Simulation summary

| compound | symmetry | system | functional | remark | VBM depth below vacuum [eV] | observed |
|---|---|---|---|---|---|---|
| zinc blende gallium arsenide | - | (110) facet, 10.1 Å thick | r²SCAN | - | 5.16 | ionisation energy 5.56 eV ((110) face) |
| NaBeAs | #194 | (11-20) facet, 3.8 Å thick | GGA-PBEsol | - | 4.29 | - |
| Sn3ZnO4 | Amm2 | sheet, 2 layers | PBE+D3 | doubtful | 4.78 | - |
| alpha-tungsten trioxide | #130 | (100) facet, 10.5 Å thick | HSE | - | 9.73 | - |
| Au4O3S3 | #5 | (100) facet, 8.6 Å thick | LDA | - | 6.16 | - |
| 3R-WS2 | R3m | sheet, 5 layers | r²SCAN+D3(BJ)-ATM | doubtful | 5.38 | WS2 (R3m): ionisation energy 5.74 eV (film, 1 layer) |
| ilmenite sodium bismuthate | - | (11-20) facet, 8.4 Å thick | r²SCAN+rVV10 | - | 7.23 | - |
| AlAs (aluminum arsenide) | - | slab model of the (110) surface, ~8 Å thick, outermost As replaced by Sb | HSE | - | 5.19 | - |
| Mg2SO | #123 | (110) facet, 9.7 Å thick | GGA-PBE | - | 5.56 | - |
| GaTe | - | sheet | PBE+D3(BJ) | - | 5.31 | - |
| PbWS4 | #88 | (001) facet, 15.5 Å thick | LDA | - | 6.06 | - |
| Ga6Te2SSe3 | - | two-dimensional (2D) nanosheet | PBEsol+D3 | doubtful | 5.50 | - |
| Ge5Si | #44 | (010) facet, film thickness: 12.1 Å, termination: H | GGA-PBE | - | 4.44 | - |
| AgCuS | Cmcm | (100) surface, 7.8 Å film | GGA-PBE | - | 5.49 | - |
| ordered In0.5Ga0.5Se | #186 | two-dimensional (2D) nanosheet, 3L | PBE+D3(BJ) | doubtful | 5.68 | - |
| alpha-tin monoxide | #129 | two-dimensional (2D) nanosheet, 4L | LDA | - | 4.36 | SnO (P4/nmm): ionisation energy 4.65 eV (film, p-type, measured in air, photoelectron spectroscopy in air) |